Computed values

optB86b-vdW predicts that At₂Br (C2) has a computed E_g (direct) of 0.826 eV.
hybrid DFT (HSE06) gives Ca₂AlF₈ (C2/m) (applied [100]–[010] shear of +1.5%) a density of states within about 0.4 eV of the Fermi energy of 0.336 states/eV per atom, an E_strain of 0.132 meV atom⁻¹ and a stress in shear of 0.314 GPa.
hybrid DFT (HSE06) gives rock-salt calcium monotelluride (under biaxial strain of +3% in the (110) plane) a computed band-gap energy of 2.29 eV. Experiment gives unstrained CaTe (Fm-3m) an optical gap of 4.1 eV.
DFT (PBEsol) predicts that InAlGa₂AsSb₃ (Pm) has a bulk elastic modulus of 52 GPa.
revTPSS gives Rb₂NaAlCl₆ (Fm3̄m) an E_onset (α = 10 μm⁻¹) of 6.313 eV, a reflectance R at λ = 589 nm of 7.262 %, an index of refraction n for 589 nm light of 1.738, an extinction coefficient κ (λ = 589 nm) of 0.000, an index of refraction n for 193 nm light of 2.095 and an extinction coefficient κ (λ = 193 nm) of 0.169.
HSE06+BSE gives hafnium(IV) chloride (I4₁/amd) a RI at 589 nm (incl. excitons) of 2.342.
DFT (r2SCAN) gives MoAlO₄ (Cmmm) a density of states within about 0.2 eV of the Fermi energy of 0.205 states/eV per atom.
hybrid DFT (HSE06) gives PtAg₃ (Pm3̄m) (ε = +2% along [001], all other strain components zero) a density of states within about 0.2 eV of the Fermi energy of 0.248 states/eV per atom, a mean Fermi velocity ⟨v_F⟩ of 11.23 10⁵ m/s, an E_strain of 2.866 meV atom⁻¹ and a uniaxial stress (+ tensile, − compressive) of 2.808 GPa.
DFT (PBEsol) gives CdZn₂WAs₄ (I4̄2m) a lowest optical-branch frequency at the BZ center (negative for an imaginary mode) of 39.64 cm^-1.
DFT (PBEsol) gives Li₂AuGa (F4̄3m) a density of states within about 0.2 eV of the Fermi energy of 0.294 states/eV per atom, a mean Fermi velocity ⟨v_F⟩ of 10.41 10⁵ m/s, a ħω_p (directional average) of 7.732 eV and a (ρλ)_avg over directions of 8.870 10⁻¹⁶ Ω m².
DFT (PBEsol) gives LaAuOS (Cmme) an electron band mass of 0.30 m_e.
DFT-LDA gives Sr₂Ir₂GaSi (P4mm) a density of states within about 0.2 eV of the Fermi energy of 0.519 states/eV per atom.